First-principles data

Task: estimate the PBEsol result for Sn<sub>2</sub>Ni<sub>4</sub>YLa in P-6m2.
Answer: formation energy from the elements -0.51 eV per atom

Q: What does r2SCAN give for Sn replacing Bi (Sn<sub>Bi</sub>) in Bi<sub>2</sub>Ba<sub>5</sub>O<sub>2</sub> in C2/m (on 1 of 8 sublattice sites)?
A: The unit-cell parameter a is 14.22 angstrom, the b is 5.643 angstrom, the c-axis length is 8.118 angstrom and the relative change in mean atomic volume is -0.035 %.

Task: estimate the r2SCAN+D3(BJ)-ATM result for a neutral In antisite on the Ga site (In<sub>Ga</sub>) (site 1 of 2) in ordered In<sub>0.5</sub>Ga<sub>0.5</sub>N in Cc (32-atom cell, chemical potentials of the pure elements).
Answer: formation energy E<sub>f</sub> 1.10 eV

Task: estimate the SevenNet-0 (machine-learned potential) result for Gd2O3 in C2/m.
Answer: V/N 14.5 A^3/atom
Experiment gives Gd2O3 (Ia-3) a volume of 15.70 Å³/atom (diffraction).